First-principles data

bismuth oxyselenide (Bi2O2Se) (I4/mmm, #139), +1.6% biaxial strain in the (001) plane
functional: HSE06@PBE
computed min. direct gap: 2.025 eV

cubic RbPbI3 (Pm-3m)
functional: DFT (LDA)
V/N: 45.9 Å³ per atom

Mg2HgS2Se (Cm)
functional: DFT-r2SCAN
remark: without LO-TO splitting
top zone-centre optical mode: 352 cm⁻¹

Sc2InGaS6 (P-6m2)
functional: DFT-HSE06
computed min. direct gap: 1.121 eV

Ni3In2 (R-3m, #166)
functional: DFT-PBE
crystallographic density D_x: 8.610 g cm⁻³
⟨d_NN⟩: 2.605 Å
lattice parameter along the a axis: 5.291 Å
length of lattice vector c: 19.37 Å
mean bond length between the Ni site and its 11 nearest neighbours: 2.644 Å

Si2CGe (P-6m2, #187), at 4 GPa
functional: vdW-DF-cx
V/N: 15.0 Å³ per atom

Mg2GeSiO6 (R3, #146), +1% biaxial strain in the (0001) plane
functional: SevenNet-0 (machine-learned potential)
V/N: 9.7 Å³ per atom

wurtzite gallium arsenide
functional: PW91
c33: 139.4 GPa
c44: 32.30 GPa
VRH Poisson's ratio: 0.231
estimated Vickers hardness (empirical correlation): 6.046 GPa
v_L (polycrystal): 4.755 km/s
shear sound speed (polycrystalline): 2.812 km/s
experiment: GaAs (F-43m): Poisson's ratio 0.24, longitudinal speed of sound 5150 m/s, transverse speed of sound 3.35 km/s (300 K); GaAs (zinc blende, F-43m): microindentation hardness 721 kgf/mm² (20 g load, PMT-3 microhardness tester)

CoRhAl2 (P4/mmm, #123)
functional: DFT (LDA)
net spin moment: 0.01 μ_B/atom

HfSnS4 (P-3m1, #164), +0.8% uniaxial strain along [11-20]
functional: optB88-vdW
remark: doubtful
electron effective mass: 0.47 m_0

RuWO5 (I4mm, #107)
functional: DFT-PBEsol
V/N: 16.8 Å³ per atom

Ge3SiO8 (Cmmm, #65)
functional: DFT-PBE
V/N: 9.4 Å³ per atom

CaC2-type strontium carbide
functional: DFT-PBE
formation energy per atom: -0.06 eV atom⁻¹
experiment: formation enthalpy -84.5 kJ/mol (tetragonal, 298 K)

rock-salt GaN (Fm-3m)
functional: GFN1-xTB (tight binding)
V/N: 11.0 Å³ per atom
experiment: GaN (P63mc): volume 11.52 Å³/atom (diffraction)

NbSF2 (P4/mmm, #123)
functional: SevenNet-l3i5 (machine-learned potential)
c44: 21.00 GPa
VRH Poisson's ratio: 0.322
v_L (polycrystal): 6.690 km/s
shear sound speed (polycrystalline): 3.429 km/s
elastic-constant Debye temperature T_D: 418.6 K

CoPtNi2Si4 (P21/m)
functional: revPBE
remark: doubtful: it includes the strain energy of another functional's geometry
formation energy per atom: -0.52 eV atom⁻¹

Nb2Si2CGe3 (Cmm2)
functional: DFT-PBE
formation energy per atom: 0.27 eV atom⁻¹

InGaSe2 (P-6m2, #187), on the lattice of InGaS2
functional: PBE+D3(BJ)
Voigt–Reuss–Hill shear modulus: 25.24 GPa
Hill-averaged Young's modulus: 65.94 GPa
c11: 102.7 GPa
c12: 42.57 GPa
c13: 31.02 GPa

Fe5Co2Ni3 (P4/mmm, #123)
functional: DFT-PBE
formation energy per atom: -0.02 eV atom⁻¹

TaNiSi4 (R-3m)
functional: MACE-MPA-0 (machine-learned potential)
lowest optical phonon frequency at Γ (imaginary shown as negative): 105.3 cm⁻¹

silver aluminum telluride (AgAlTe2) (I-42d, #122), +1.5% uniaxial strain along [100]
functional: DFT (LDA)
strain energy per atom: 0.715 meV/atom
stress along the uniaxial loading direction (positive for tension): 0.532 GPa

WMoO6 (Amm2, #38)
functional: revTPSS
remark: doubtful: it includes the strain energy of another functional's geometry
formation energy per atom: -1.84 eV atom⁻¹

α-quartz silica, +1.2% biaxial strain in the (10-10) plane
functional: DFT-PBE
computed electronic band gap: 5.54 eV
experiment: unstrained SiO2 (α-quartz, P3121): band gap 8.9 eV

SiGe (P63/mmc, #194), -2.4% uniaxial strain along [11-20]
functional: DFT-PBEsol
lowest optical phonon frequency at Γ (imaginary shown as negative): 57.86 cm⁻¹

In2GaNAs2 (Imm2)
functional: DFT (LDA)
formation energy per atom: -0.17 eV atom⁻¹

K5SeCl3 (P-62m, #189)
functional: PET-OMAD-S (machine-learned potential)
V/N: 43.2 Å³ per atom

In2PtBi2 (C2/c), +3.6% biaxial strain in the (001) plane
functional: DFT-PBE
V/N: 27.0 Å³ per atom

Mo3Cr3Si2 (R32, #155)
functional: DFT-PBE
DOS within ~0.2 eV of E_F: 0.659 states/eV per atom

Ga2S2Te (I41md, #109), +1.2% biaxial strain in the (001) plane
functional: r2SCAN+D3(BJ)
V/N: 25.8 Å³ per atom

Hf3Mo2WC3N3 (P31m, #157), +1% biaxial strain in the (0001) plane
functional: DFT-PBEsol
lattice parameter along the a axis: 5.196 Å
length of lattice vector c: 5.719 Å
crystallographic density D_x: 12.29 g cm⁻³
⟨d_NN⟩: 2.207 Å
distance from tungsten to the closest atom in its first coordination shell: 2.162 Å
d_max from W to its first coordination shell: 2.190 Å

Cs6Mn2O5 (P42/mnm, #136)
functional: PBE+U
lattice parameter along the a axis: 7.392 Å
length of lattice vector c: 13.19 Å

ScNbSi4 (F222, #22)
functional: DFT-r2SCAN
remark: doubtful: it includes the strain energy of another functional's geometry
formation energy per atom: -0.42 eV atom⁻¹